When TlPS3 (Immm) is calculated with DFT-LDA (remark: doubtful: it relaxed to a cell whose proportions differ from the given one's by over 8%), the volume is 21.9 Å³/atom. In the lab, it shows a volume of 24.65 Å³/atom (diffraction).

When Co4NiAl5 (P4/mmm) is calculated with optB88-vdW (remark: doubtful: it includes the strain energy of another functional's geometry), the formation energy is -0.63 eV/atom.

We ran SevenNet-l3i5 (machine-learned potential) on InCdCrBr6 (P312) (remark: without LO-TO splitting) and found that its highest zone-center phonon is 249 cm-1.

When W2CoNiSi2 (R-3m) is calculated with HSE03, the density of states within about 0.2 eV of the Fermi level is 0.613 states/eV per atom.

When Pd6CuAuIn2 (P-1) (+1.6% biaxial strain in the (001) plane) is calculated with PET-OMat-S (machine-learned potential), the energy relative to the unstrained cell is 5.538 meV/atom and the mean in-plane stress, positive in tension is 3.285 GPa.

When MgCoAgIn (P-42m) (on the lattice of MgIrAgIn) is calculated with SCAN+rVV10, the density of states within about 0.4 eV of the Fermi level is 0.323 states/eV per atom, the spin polarisation near the Fermi level is -22.31 % and the largest spin moment on one atom is 1.821 μB.

When LiBa2CuAs2 (P-6m2) is calculated with r²SCAN, the formation energy is -1.04 eV/atom.

We ran DFT-LDA on silicon monoselenide (SiSe) (F-43m) and found that its formation energy is 0.43 eV/atom.

We ran vdW-DF on Mg5TeSe4 (Immm) (+2% biaxial strain in the (100) plane, other dimensions held) (remark: doubtful) and found that its electron effective mass is 0.29 m_e.

When InAlPSb (P2_1/m) (-2% biaxial strain in the (001) plane) is calculated with GGA-PBEsol, the density of states within about 0.2 eV of the Fermi level is 0.289 states/eV per atom and the mean in-plane stress, positive in tension is -2.543 GPa.

When MgNdNi2P2 (P-3m1) is calculated with r²SCAN (remark: doubtful: it relaxed to a cell whose proportions differ from the given one's by over 8%; without LO-TO splitting), the highest zone-center phonon is 353 cm-1.

When EuAuZn2Ge (I4mm) is calculated with PBEsol+SOC, the theoretical band gap is 0.00 eV.

When Mn2NiGe (P4/mmm) is calculated with GGA-PBEsol (remark: without LO-TO splitting), the highest zone-center phonon is 301 cm-1.

We ran GGA-PBEsol on LaHfSbO6 (P312) (-1% biaxial strain in the (11-20) plane) and found that its theoretical smallest direct gap is 3.388 eV.

When Pb4SSe2Te (F222) is calculated with r²SCAN, the lattice constant a is 8.825 Å, the lattice constant b is 8.826 Å, the lattice constant c is 12.44 Å, the density is 7.859 g/cm³ and the mean distance to the nearest neighbour is 3.038 Å.

When MnPd8 (I4/mmm) is calculated with DFT-LDA, the magnetic moment is 0.56 μB/atom.